Computed values

We ran MACE-MPA-0 (machine-learned potential) on hexagonal Fe3SSe2 (P63/mmc) (remark: doubtful: it relaxed to a cell whose proportions differ from the given one's by over 8%) and found that its enthalpy of formation is -0.07 eV/atom.
When cubic AlSb (F-43m) (-2.4% uniaxial strain along [110]) is calculated with PBE+D3(BJ) (remark: without LO-TO splitting), the highest-frequency Γ mode without LO–TO splitting is 323 cm^-1. Experiment gives unstrained AlSb (F-43m) a highest zone-centre phonon of 319 cm⁻¹ (infrared reststrahlen reflectivity).
We ran HSE06@PBE on GeS2 (P42/nmc) (-1.5% biaxial strain in the (001) plane) and found that its computed band gap Eg is 2.29 eV. Experimentally, unstrained GeS2 (amorphous) has an optical gap of 3.2 eV (298 K, approximate).
When NbTiMoN3 (Amm2) (-0.8% biaxial strain in the (001) plane) is calculated with optB88-vdW, the density of states within about 0.2 eV of the Fermi energy is 0.142 states/eV per atom, the strain energy is 3.192 meV per atom and the mean biaxial stress (tension positive) is -6.063 GPa.
When monoclinic ordered Sn0.25Si0.75O2 (C2/m) (-2% uniaxial strain along [010]) is calculated with PET-OMat-S (machine-learned potential), the strain energy is 5.643 meV per atom and the σ_uniaxial (tensile > 0) is -10.06 GPa.
When orthorhombic WMo2 (Fmmm) (-0.75% biaxial strain in the (001) plane) is calculated with SevenNet-l3i5 (machine-learned potential), the strain energy is 1.406 meV per atom and the mean biaxial stress (tension positive) is -1.913 GPa.
When orthorhombic ordered TiPdGe0.5Si0.5 (Pmn21) (on the lattice of Ti2Ni2GeSi) is calculated with PBE, the mean NN distance is 2.403 Å and the average distance from the Pd site to its 12 nearest neighbors is 2.679 Å.
When tetragonal TiNbC2 (P4/mmm) is calculated with WC, the computed band gap Eg is 0.00 eV.
When monoclinic ordered Ga2Se1.5Te1.5 (P2/m) is calculated with LDA, the computed band gap Eg is 0.00 eV.
We ran PBEsol on monoclinic ordered Sn0.5Si0.5O2 (P2) and found that its hole conductivity effective mass (directional harmonic mean) is 5.327 m_e.
When trigonal Sn3S5Se (P3m1) is calculated with optB88-vdW, the hole conductivity effective mass (directional harmonic mean) is 0.561 m_e.
We ran HSEsol on Li3SrAlTe4 (P-43m) and found that its computed smallest direct gap is 2.154 eV.